1. lonsdaleite silicon: GGA-PBE longitudinal speed of sound in a polycrystal 8.648 km/s, transverse speed of sound in a polycrystal 5.192 km/s, elastic Debye temperature 625.7 K [measured: Si (Fd-3m): longitudinal speed of sound 9.05 km/s, transverse speed of sound 5.84 km/s, Debye temperature 645 K (single crystal, 280 K)]
2. O3-NaRhO₂, +2% isotropic strain within the (112̄0) plane: GGA-PBEsol longitudinal speed of sound in a polycrystal 5.793 km/s, transverse speed of sound in a polycrystal 3.277 km/s, elastic Debye temperature 486.7 K
3. fluorite-type lutetium dihydride: PET-OMat-S (machine-learned potential) longitudinal speed of sound in a polycrystal 4.225 km/s, transverse speed of sound in a polycrystal 2.504 km/s, elastic Debye temperature 376.9 K [measured: Debye temperature 361 K]
4. YTi₃N₄ [Pm3̄m]: GGA-PBE longitudinal speed of sound in a polycrystal 8.962 km/s, transverse speed of sound in a polycrystal 5.372 km/s, elastic Debye temperature 798.1 K
5. pyrite-type ruthenium diselenide, at 4.5 GPa: GGA-PBEsol longitudinal speed of sound in a polycrystal 6.201 km/s, transverse speed of sound in a polycrystal 3.566 km/s, elastic Debye temperature 460.1 K
6. antiperovskite Ca₃NSb: GGA-PBEsol longitudinal speed of sound in a polycrystal 5.906 km/s, transverse speed of sound in a polycrystal 3.730 km/s, elastic Debye temperature 434.3 K
7. α-germanium telluride, +2% isotropic strain within the (112̄0) plane: GGA-PBEsol longitudinal speed of sound in a polycrystal 3.456 km/s, transverse speed of sound in a polycrystal 2.132 km/s, elastic Debye temperature 233.4 K [measured: unstrained GeTe (R3m): longitudinal speed of sound 3.3 km/s (polycrystal, resonant ultrasound spectroscopy), transverse speed of sound 1.74 km/s (polycrystal, 300 K, resonant ultrasound); unstrained GeTe (trigonal, distorted NaCl, R3m): Debye temperature 205 K (calorimetric, three-dimensional Debye fit, 50 K to room temperature)]
8. SrBi3 [Pm-3m]: PET-OMAD-S (machine-learned potential) longitudinal speed of sound in a polycrystal 2.733 km/s, transverse speed of sound in a polycrystal 1.386 km/s, elastic Debye temperature 147.4 K
9. diamond-cubic germanium [Fd3̄m], at 3 GPa: PET-OMAD-S (machine-learned potential) longitudinal speed of sound in a polycrystal 4.873 km/s, transverse speed of sound in a polycrystal 2.700 km/s, elastic Debye temperature 320.3 K [measured: Ge (Fd-3m) at ambient pressure: longitudinal speed of sound 5400 m/s (low frequency), Debye temperature 374 K (pure); Ge (cubic, Fd-3m) at ambient pressure: transverse speed of sound 3.207 km/s (0 K)]
10. In₂AlN₃ [P3̄m1], uniaxial strain ∥ [0001]: -1.2%: GGA-PBEsol longitudinal speed of sound in a polycrystal 7.023 km/s, transverse speed of sound in a polycrystal 4.014 km/s, elastic Debye temperature 595.8 K
11. SiC₇ [P4̄3m]: PET-OMAD-S (machine-learned potential) longitudinal speed of sound in a polycrystal 14.79 km/s, transverse speed of sound in a polycrystal 9.512 km/s, elastic Debye temperature 1642 K
12. LuRh₂ Laves phase: PET-OMAD-S (machine-learned potential) longitudinal speed of sound in a polycrystal 4.525 km/s, transverse speed of sound in a polycrystal 2.288 km/s, elastic Debye temperature 298.4 K
13. NbVIr₆ [Fm3̄m]: GGA-PBE longitudinal speed of sound in a polycrystal 5.710 km/s, transverse speed of sound in a polycrystal 3.393 km/s, elastic Debye temperature 457.9 K
14. vacancy-ordered double perovskite rubidium hexachloroplatinate, with the lattice vectors of Cs₂PtCl₆: PET-MAD-S 1.6 (machine-learned potential) longitudinal speed of sound in a polycrystal 2.019 km/s, transverse speed of sound in a polycrystal 1.235 km/s, elastic Debye temperature 129.7 K
15. NaNCO [R3m], +1% isotropic strain within the (112̄0) plane: GGA-PBEsol longitudinal speed of sound in a polycrystal 4.248 km/s, transverse speed of sound in a polycrystal 1.897 km/s, elastic Debye temperature 261.8 K
16. Tl₂InGaSe₄ [I4̄2m]: GGA-PBEsol longitudinal speed of sound in a polycrystal 2.669 km/s, transverse speed of sound in a polycrystal 1.438 km/s, elastic Debye temperature 160.8 K
17. cubic diamond (carbon), at 9 GPa: PET-OMAD-S (machine-learned potential) longitudinal speed of sound in a polycrystal 17.49 km/s, transverse speed of sound in a polycrystal 11.58 km/s, elastic Debye temperature 2138 K [measured: C (diamond, Fd-3m) at ambient pressure: longitudinal speed of sound 18000 m/s, transverse speed of sound 12.8 km/s, Debye temperature 1860 K (approximate)]
18. Na₄H₃Cl [Pm3̄m]: GGA-PBE longitudinal speed of sound in a polycrystal 5.430 km/s, transverse speed of sound in a polycrystal 3.290 km/s, elastic Debye temperature 414.4 K
19. Cs2AgSbCl6 double perovskite [Fm-3m]: PET-OMAD-S (machine-learned potential) longitudinal speed of sound in a polycrystal 3.299 km/s, transverse speed of sound in a polycrystal 1.605 km/s, elastic Debye temperature 173.7 K
20. Ta₃InC [Pm3̄m]: PET-OMAD-S (machine-learned potential) longitudinal speed of sound in a polycrystal 4.450 km/s, transverse speed of sound in a polycrystal 2.022 km/s, elastic Debye temperature 270.4 K
21. L12 NbZn₃: PET-OMAD-S (machine-learned potential) longitudinal speed of sound in a polycrystal 5.268 km/s, transverse speed of sound in a polycrystal 2.935 km/s, elastic Debye temperature 398.3 K
22. BeCdSSe [P3m1], -2.25% isotropic strain within the (0001) plane: GGA-PBEsol longitudinal speed of sound in a polycrystal 4.696 km/s, transverse speed of sound in a polycrystal 2.389 km/s, elastic Debye temperature 294.4 K
23. CsCl-type ZrZn: PET-OMAD-S (machine-learned potential) longitudinal speed of sound in a polycrystal 4.634 km/s, transverse speed of sound in a polycrystal 2.168 km/s, elastic Debye temperature 278.2 K
24. Mo₃Ag [Pm3̄n]: PET-OMat-S (machine-learned potential) longitudinal speed of sound in a polycrystal 5.084 km/s, transverse speed of sound in a polycrystal 2.017 km/s, elastic Debye temperature 269.9 K
25. WGeSi [Fdd2]: GGA-PBEsol longitudinal speed of sound in a polycrystal 5.564 km/s, transverse speed of sound in a polycrystal 3.028 km/s, elastic Debye temperature 415.9 K
26. ScGaN₂ [P3m1], +2% isotropic strain within the (0001) plane: GGA-PBEsol longitudinal speed of sound in a polycrystal 6.802 km/s, transverse speed of sound in a polycrystal 3.453 km/s, elastic Debye temperature 491.3 K
27. rock-salt calcium oxide: GGA-PBEsol longitudinal speed of sound in a polycrystal 8.069 km/s, transverse speed of sound in a polycrystal 4.841 km/s, elastic Debye temperature 667.6 K [measured: longitudinal speed of sound 7.933 km/s (rock salt, 273 K, Hill average of single-crystal constants, ultrasonic pulse), transverse speed of sound 4.932 km/s (rock salt, 298 K, Hill average of single-crystal constants, ultrasonic pulse), Debye temperature 654 K (lime, polycrystal, 298 K, from elastic constants, 98% dense)]
28. B₂PSb [R3m], uniaxial strain ∥ [0001]: -3%: GGA-PBEsol longitudinal speed of sound in a polycrystal 7.567 km/s, transverse speed of sound in a polycrystal 4.700 km/s, elastic Debye temperature 635.5 K
29. 2H-SiC [P63mc], -0.5% biaxial strain in the (10-10) plane: GGA-PBEsol longitudinal speed of sound in a polycrystal 12.13 km/s, transverse speed of sound in a polycrystal 7.579 km/s, elastic Debye temperature 1144 K [measured: unstrained SiC (3C, F-43m): Debye temperature 1200 K (quoted as acoustic-phonon Debye temperature, approximate); unstrained SiC (phase not stated): longitudinal speed of sound 12 km/s (ceramic, 298 K, hot-pressed), transverse speed of sound 7.27 km/s]
30. Mg2Si [Fm-3m]: GGA-PBEsol longitudinal speed of sound in a polycrystal 7.669 km/s, transverse speed of sound in a polycrystal 4.819 km/s, elastic Debye temperature 571.8 K [measured: Debye temperature 578 K (from elastic constants, from measured elastic constants)]
31. TiNbMoRu [F4̄3m]: SevenNet-0 (machine-learned potential) longitudinal speed of sound in a polycrystal 5.354 km/s, transverse speed of sound in a polycrystal 1.821 km/s, elastic Debye temperature 245.3 K
32. TiMo2B6 [R-3m]: GGA-PBE longitudinal speed of sound in a polycrystal 9.037 km/s, transverse speed of sound in a polycrystal 5.348 km/s, elastic Debye temperature 856.9 K